Simulation summary

Formula  Symmetry  System  Functional  Remark  Result  observed
MgTiO3  R32  R32 order with 12% unlike pairs  DFT (PBEsol)  -  volume 10.7 Å³/atom  MgTiO3 (R-3): volume = 10.25 Å³/atom (diffraction)
Re4Fe2PtNi3  P4mm  -  r2SCAN meta-GGA  -  magnetic moment 0.52 μB/atom  -
Ca5B3O9F  Cm  +6.75% shear deformation between [100] and [010]  vdW-DF  doubtful  hole mass (harmonic mean over directions) 6.121 m_e  -
SnTi2Hf2S10  C2/m  pressure: 2 GPa  CHGNet 0.3.0+D3(BJ) (machine-learned potential)  -  volume 19.4 Å³/atom  -
VZrMoS6  P3m1  -  rev-vdW-DF2  -  density of states within about 0.2 eV of the Fermi level 0.362 states/eV per atom; spin polarisation near the Fermi level 26.40 %; largest spin moment on one atom 1.016 μB  -
Mn4V3Ti  Fmmm  -  PET-OMat-S (machine-learned potential)  -  transverse speed of sound in a polycrystal 3.647 km/s; elastic Debye temperature 527.2 K  -
AmO2  I4_1/amd  -  WC  doubtful: it includes the strain energy of another functional's geometry  energy relative to the fluorite structure 170.3 meV/atom  -
PtCo2PdGe2  Amm2  pressure: 4.5 GPa  HSE12s  -  magnetic moment 0.00 μB/atom  -